SrRhO6Br (space group P312); MS2; formation enthalpy: -1.00 eV/atom
hexagonal Hf3Ni3Ge2Si (space group P-62m, No. 189), (10-10)-plane biaxial strain: +2.4%; MS-B86bl; DOS near E_F (about ±0.2 eV): 0.473 states/eV per atom
orthorhombic ZrSPo (space group Pnma, No. 62); rVV10; formation enthalpy: -1.13 eV/atom
tetragonal NbAg3 (space group P4/nmm, No. 129), uniaxial strain ε = -1.5% along [001]; LDA; mean atomic volume: 16.2 A^3/atom
orthorhombic Co6CdHg2Si3 (space group Cmmm, No. 65); PET-OMat-S (machine-learned potential); mean atomic volume: 13.0 A^3/atom
Ag2AuIn4 (space group C2/m); r2SCAN; mean atomic volume: 23.1 A^3/atom
monoclinic CCl4 (space group C2/c, No. 15), under 8 GPa; r²SCAN+D3(BJ); mean atomic volume: 17.8 A^3/atom
Ga3B2SbN3As3 (space group P31m); PBEsol; formation enthalpy: 0.01 eV/atom
orthorhombic YNiCu (space group Pmma, No. 51), (100)-plane biaxial strain: +1%; PBEsol; mean atomic volume: 17.3 A^3/atom
monoclinic RhSnTe (space group P2_1/c, No. 14), (010)-plane biaxial strain: +3%; GLLB-SC; computed smallest valence-to-conduction band gap at the same k-point: 0.337 eV
tetragonal Tl2NbBr4I2 (space group I4/mmm, No. 139); LDA; DOS near E_F (about ±0.2 eV): 0.950 states/eV per atom
monoclinic Sn2InTe4 (space group P2/m, No. 10); HISS; mean atomic volume: 32.2 A^3/atom
orthorhombic MoPtAu (space group Cmmm, No. 65); r2SCAN; θ_D from the mean sound velocity: 282.9 K
tetragonal LuLi4 (space group I4/m, No. 87); PBEsol; bulk modulus B: 21 GPa
monoclinic C5H6N4S (space group P2_1, No. 4); RS-DDH; computed energy band gap: 3.09 eV
face-centered cubic Ru, (111)-plane biaxial strain: +0.5%; r2SCAN; mean atomic volume: 13.7 A^3/atom; vs measured: unstrained Ru (P63/mmc): volume = 13.57 Å³/atom (diffraction)